Computed values

TaWMo2 [Fm-3m], (110) surface, 6.7 Å film by optB88-vdW (remark: doubtful) => density of states N(E) averaged over approximately E_F ± 0.2 eV 1.045 states/eV per atom
InTe [P63/mmc], sheet, 1 layer by HSE06 => computed direct band gap 2.318 eV [experiment: InTe (P63/mmc): band gap 1.8 eV (film, 2 layers, scanning tunnelling spectroscopy)]
Ga3AlN2As2 [Cmm2], neutral Ga vacancy (site 2 of 2), 32-atom cell, from the pure elements by PBEsol => defect formation energy 1.20 eV
WMo3S2Te6 [P-6m2], I-for-S substitution (I_S), 1 of 6 replaced by PBEsol (remark: doubtful) => M_tot per cell 0.001 μ_B, highest spin magnetic moment among all atomic sites 0.000 μ_B